Computed values

CaZn5O6 (space group Cm)
functional: MACE-MPA-0 (machine-learned potential)
lowest optical phonon at the zone centre (negative if imaginary): 74.93 cm⁻¹

MnAuSi (space group F-43m)
functional: PBE
calculated band gap: 0.00 eV

L12 Rh<sub>3</sub>Ti
functional: MACE-MPA-0 (machine-learned potential)
shear modulus (Hill average): 113.2 GPa
Young's modulus (Hill average): 290.6 GPa
elastic constant C11: 330.4 GPa
elastic constant C12: 169.7 GPa
elastic constant C44: 142.5 GPa
Poisson's ratio (Hill average): 0.283

cubic perovskite KMgF3 (space group Pm-3m)
functional: RPBE
volume: 14.2 Å³/atom
lab value: volume = 12.67 Å³/atom (diffraction)